Calculated properties

Formula, Space group, Case, Functional, Remark, Result, measured
LiRhSnZr, "F-43m, #216", "Vac_Rh^0 defect, pure-element reservoirs, 32-atom supercell", r2SCAN meta-GGA, -, E_form 3.84 eV, -
Li2PtO3, C2/m, -, r2SCAN meta-GGA, -, m_e* 1.27 m_e, -
MgO4SiZn, "C2/m, #12", "Vac_Si^0 defect, supercell of 28 atoms", r²SCANh, -, computed max. energy gap near E_F 2.595 eV; computed energy of the lowest unoccupied state relative to the highest occupied state 0.905 eV; total magnetic moment per cell 4 μB; maximum atom-resolved spin moment 0.861 μB, -
CdNi6O8Sr, "Pm-3, #200", -, r2SCAN meta-GGA, -, formation energy per atom -1.28 eV per atom, -
AgAuF6, "R-3, #148", "Cd_Au defect, 1 out of 4", r2SCAN meta-GGA, doubtful: it relaxed to a cell whose proportions differ from the given one's by over 8%, reflectance at 589 nm 31.67 %; refractive index at 589 nm 1.544; 589 nm extinction coefficient 1.602; refractive index at 193 nm 1.182; 193 nm extinction coefficient 1.247, -
Bi2SbTe4, "Imma, #74", -, MACE-MPA-0 (machine-learned potential), -, arithmetic mean of the Voigt and Reuss shear moduli 17.03 GPa; VRH-averaged elastic modulus E 43.34 GPa; maximum zone-centre phonon frequency ω_max of the modelled cell 130.4 1/cm; mixing energy relative to Bi3Te4 and Sb3Te4 in the Cmmm structure -0.424 meV per atom; VRH Poisson's ratio 0.272; longitudinal wave velocity of the polycrystalline aggregate 2.799 km s⁻¹, -
PdRuTi4, "P4/mmm, #123", "(110) face, slab thickness = 8.6 Å", OFR2, -, work function φ 4.14 eV, -
La3O6Y, "R-3, #148", "Ca_La defect, 1 out of 12", GGA-PBEsol, -, total magnetic moment per cell 0.998 μB; maximum atom-resolved spin moment 0.086 μB, -
BaSrBiSbO6, R3, -, optB88-vdW, -, computed max. energy gap near E_F 2.113 eV; computed energy of the lowest unoccupied state relative to the highest occupied state 2.113 eV, -
AlCoSi, "F-43m, #216", "Al_Si^0 defect, supercell of 24 atoms", GGA-PBEsol, -, DOS near E_F (about ±0.4 eV) 0.631 states/eV per atom, -
technetium trichloride, "C2/m, #12", "two-dimensional structure, thickness of 3 layers", DFT-LDA, -, computed energy band gap 0.00 eV, -
Sb2Se2Te, "Cm, #8", -, HSE06+D3, -, volume 28.6 Å³/atom, Sb2Se2Te (R3m): volume 28.79 Å³/atom (diffraction)
Pb2SeTe, I41/amd, -, LAK, -, formation energy per atom -0.59 eV per atom, -
CdMgTe4Zn2, "P3m1, #156", "(11-20) face, slab thickness = 8.8 Å", vdW-DF2, doubtful: it includes the strain energy of another functional's geometry, γ_surf 0.24 J m⁻², -
In3Ga3SSe5, -, "Ge substituting for Ga (next to 1 In, 2 S and 1 Se) in a sheet, 1 in 9", r2SCAN meta-GGA, doubtful, substitution energy E_sub 1.74 eV, -
Co4Cu3Ag3Al4, P-1, -, MACE-MPA-0 (machine-learned potential), doubtful: the cell and its end members may not have kept one structure, mixing energy relative to Co2Ag3Al2 and Co2Cu3Al2 in the C2/m structure 35.86 meV per atom, -